Simulation summary

crystal  symmetry  system  functional  remark  result
CuAu2Zn2Ga  P-3m1, no. 164  (11-20) face  r2SCAN  -  Ead of H using r²SCAN 0.08 eV
Zn2GaVN4  Pbca, no. 61  -  r2SCAN  -  V/N 11.6 A^3/atom
Os2Ga5Si  Pnnm, no. 58  (111) face  r2SCAN  -  surface energy per unit area 1.03 J/m²
Gd4HfN5  R-3m  -  r2SCAN  the magnetic order is undecided  site magnetic moment (max.) 6.91 μ_B; magnetization 0.00 T; abs((N_↑ − N_↓)/(N_↑ + N_↓)) at EF 0.00 %; energy change from FM to the most stable non-FM ordering -2 meV per magnetic atom
In2Zr6P3Se6  P63/m, no. 176  (0001) face, slab: large  r2SCAN  -  Ead of H using r²SCAN 0.83 eV
Ge3I4Br2  C2/m, no. 12  -  r2SCAN+D4  -  mass density 4.73 g/cc; energy above the convex hull of competing phases 14 meV/atom
SrCu3O4  Cmmm, no. 65  -  r2SCAN+U  -  bulk modulus B0 99 GPa
InGaTeO6  P321, no. 150  (30-32) face  r2SCAN  -  surface energy per unit area 1.42 J/m²
Al2Si2O7  P21/c, no. 14  (10-2) face  r2SCAN  -  surface energy per unit area 1.54 J/m²
Mo2N3  P63/mmc, no. 194  -  RPA on RPBE's orbitals, for r2SCAN+rVV10's lowest face  -  RPA surface energy 1.32 J/m²
BaB2S  P4/nmm, no. 129  -  r2SCAN+rVV10  -  bulk modulus B0 69 GPa
Zr5ZnSb2  I4/mcm, no. 140  -  r2SCAN  -  mass density 7.43 g/cc; energy above the convex hull of competing phases -2 meV/atom; cohesive energy of the solid 5.05 eV per atom; electronic density of states at the Fermi level N(EF) 0.60 per eV per atom
Mg4MnTe5  I-4, no. 82  -  r2SCAN+rVV10  -  electron DOS mass 0.60 m_0; valence-band DOS effective mass 1.76 m_0; minimum CB to CB+1 separation ΔE_min around the CBM 0.05 eV; minimum directional electron effective mass 1.03 m_0; effective electron mass mn* in the direction of largest mass 1.08 m_0; splitting between the spin-up and spin-down conduction band minima 0.36 eV
LaAlN2  I-42d  -  HSE06+D3  -  magnetization M 0.00 μB per atom
CsAuGa2S4  P2/m, no. 10  -  HSE06  -  computed bandgap energy 3.95 eV
Ca2GaAlO5  Ima2, no. 46  -  HSE06  -  computed minimum vertical gap between the valence and conduction bands 4.56 eV; mass density 4.02 g/cc; energy above the convex hull of competing phases 29 meV/atom
calcite-type GaBO3  -  -  HSE06 with spin-orbit coupling where it matters, over all directions  -  effective mass of electrons 0.59 m_0
TiIr7  Fm-3m, no. 225  -  r2SCAN  -  formation enthalpy -0.41 eV per atom
Ba4Ir6O19  I23, no. 197  -  r2SCAN  -  computed bandgap energy 0.00 eV
Sr8Zn4Ta3SbO20F4  P1, no. 1  -  a hybrid's calculation of manganese's light (HSE06 ΔSCF on r2SCAN+U's structure, scaled to measurement)  -  photon energy of Mn(II) emission 1.69 eV
Na3Ti14N18  P-31m, no. 162  -  r2SCAN  -  shear modulus 106 GPa; Young's modulus 264 GPa
TiTa4N3  R-3m  -  r2SCAN  -  V/N 12.4 A^3/atom
Sn3O4F4  P-4m2, no. 115  -  r2SCAN+rVV10  -  magnetization M 0.00 μB per atom
Cr2ZrO8  Pmn21  -  r2SCAN  -  shear modulus 16 GPa; Young's modulus 40 GPa